Calculated properties

- MgP4 in P21/c: PET-MAD-S 1.6 (machine-learned potential) volume 19.8 Å³ per atom; vs observed: volume 19.46 Å³/atom (diffraction)